Simulation summary

[DFT-PBEsol] MnSn4Te4Se in I4: mean atomic volume = 28.9 Å³ per atom
[DFT-PBEsol] CrB in Cmcm: mean atomic volume = 8.1 Å³ per atom; vs measured: volume = 8.50 Å³/atom (diffraction)
[DFT-PBEsol] Ni3Sn2Bi in Cmcm: mean atomic volume = 17.4 Å³ per atom
[DFT-HSE06] BaEuCu2Ga4 in Amm2: mean atomic volume = 22.2 Å³ per atom